Calculated properties

- orthorhombic AlAsGa4P4 (space group No. 44): r2SCAN (remark: doubtful) electron effective mass 0.33 m_e
- monoclinic IrMo8Nb4Rh3 (space group No. 8), -1.5% biaxial strain in the (001) plane: SevenNet-0 (machine-learned potential) volume 16 Å³/atom
- η-AuSn4 (space group No. 68), +3% uniaxial strain along [010], other dimensions held: r2SCAN density of states within about 0.2 eV of the Fermi level 0.427 states/eV per atom, uniaxial stress, positive in tension 2.317 GPa
- orthorhombic AlCLa (space group No. 63): r2SCAN formation energy -0.4 eV/atom
- tetragonal IrTi (space group No. 123), -0.8% uniaxial strain along [001]: TPSS volume 15 Å³/atom [observed: unstrained IrTi (P4/mmm): volume 15.21 Å³/atom (diffraction)]
- La2VNiO6 (space group R-3), +0.5% biaxial strain in the (0001) plane: HSE06 (remark: not the ground state) magnetic moment 0.3 μB/atom
- tetragonal FeNi5 (space group No. 123): WC magnetic moment 1.0 μB/atom
- triclinic CsH5O8P2 (space group No. 2), +3% biaxial strain in the (100) plane: HSE06 calculated smallest direct gap 7.594 eV